Compound; Symmetry; System; measured; Theory; Remark; Result
Al₂Ga₄P₃As₃; Cm; [010] axis strained uniaxially by +2%; -; DFT-PBE; -; "longest distance from Ga to its first shell of neighbours 2.492 Å; mean transverse strain -0.440 %"
B₃N₂P; C2/m; -; -; PBE+D2; doubtful: it includes the strain energy of another functional's geometry; formation energy -0.5 eV/atom
Sn4SSe3; Imma; -; -; SevenNet-l3i5 (machine-learned potential); -; formation energy -0.4 eV/atom
cubic TiSnO₃; -; -; TiSnO3 (R-3): band gap 1.82 eV (powder, diffuse reflectance); GLLB-SC; -; computed band gap 2.1 eV
MnNi; P-6m2; -; -; DFT (r2SCAN); "not the ground state; doubtful"; lowest optical phonon at the zone centre (negative if imaginary) 172.2 cm⁻¹
Sc3B5N8; C2; -; -; DFT-PBE; -; computed smallest direct gap 2.700 eV
PtSnS₄; C2/m; (001) in-plane biaxial strain of +3%, no out-of-plane cell relaxation; -; PBE+D3(BJ); without LO-TO splitting; highest zone-center phonon frequency 323 cm-1
CuFeO₄; Amm2; -; -; r2SCAN+rVV10; doubtful: it includes the strain energy of another functional's geometry; formation energy -0.7 eV/atom